Calculations on a (111) film of PdAl2 (about 14 Å thick, with Sc for the outermost Al) with PBE yield an average distance from each atom to its closest neighbor of 2.581 Å, a thickness d from the bottommost to the topmost atom of 12.54 Å and a substituent–host NN distance in the slab of 2.661 Å. Calculations on a (100)-oriented surface of SnGeO$_4$ (space group #31) (d$_{slab}$ = 7.7 Å) with PBE yield a conduction band minimum below the vacuum level of 6.26 eV. In the lab, CsBe2BO3F2 (R32) shows an optical gap of 8.23 eV (UV absorption edge). Calculations on CsBe2BO3F2 (space group R32) with HSE06@PBE yield a theoretical max. energy gap near E$_F$ of 7.650 eV and a theoretical highest occupied to lowest unoccupied eigenvalue gap of 7.650 eV. Calculations on SbBr$_3$ (antimony tribromide) (space group #148) with PBE0@PBE yield a theoretical smallest direct gap of 4.087 eV. With HSE06@PBE, we obtain for a 2D sheet of Sn$_2$GeSe$_6$ (space group #12) (2 ML) a conduction band minimum below the vacuum level of 5.35 eV. With PBE, we obtain for a sheet of Bi2Te2S a CBM effective mass of 0.11 m_e. Calculations on Mo$_2$S$_3$Te (space group #8) with GLLB-SC yield a directionally averaged hole effective mass (harmonic mean) of 1.029 m_e. Calculations on a neutral selenium vacancy defect (Vac$_\text{Se}$) in Na$_2$SeO$_4$ (sodium selenate) (space group #70) (28-atom supercell) with PBE yield a theoretical max. energy gap near E$_F$ of 1.863 eV and a theoretical highest occupied to lowest unoccupied eigenvalue gap of 1.863 eV. With PBE0@PBE, we obtain for a (10$\bar{1}$0)-cut slab of CdTe (cadmium telluride) (thickness ~12 Å, S replacing the outermost Te atoms) a theoretical smallest direct gap of 2.313 eV. With rigid-ion Morse (force field), we obtain for a (100)-oriented surface of MgSiO$_3$ (magnesium metasilicate) (space group #12) (d$_{slab}$ = 15.6 Å) a surface formation energy of 1.23 J/m^2. With PBEsol, we obtain for Pd$_4$SiGe$_3$ (space group #6) a DOS within ~0.4 eV of E$_F$ of 0.276 states/eV per atom and a mixing energy relative to PdSi and PdGe in the Pnma structure of 3.883 meV atom⁻¹. With PBEsol, we obtain for substitutional niobium on the molybdenum site (Nb$_\text{Mo}$) in W$_2$MoSi$_6$ (space group #21) (site fraction 1/4) a substitution energy E$_{sub}$ of -0.35 eV. Measurements on Ni3Fe (Pm-3m) find an ordered moment of 2.97 μB (Cu3Au type, for Fe, ordered, neutron diffraction). With RPBE, we obtain for awaruite (Ni$_3$Fe) a DOS within ~0.4 eV of E$_F$ of 0.795 states/eV per atom, a spin polarisation in the vicinity of the Fermi level of -60.32 % and a highest spin magnetic moment among all atomic sites of 2.994 μB. Calculations on Co$_2$Os (space group #15) with PBE yield a theoretical electronic band gap of 0.00 eV. Calculations on Sr2TiSnO6 (space group I4/m) with PBE (remark: doubtful: the cell and its end members may not have kept one structure) yield a mixing energy relative to SrTiO$_3$ and SrSnO$_3$ in the I4/mcm structure of 4.859 meV atom⁻¹. With PBEsol, we obtain for S substituting for I in a sheet of LuTlPI (11.1% S) a thickness d from the bottommost to the topmost atom of 5.274 Å, a mean dopant-site bond length (CN = 3) of 2.588 Å and a relative change in area per atom of -1.507 %.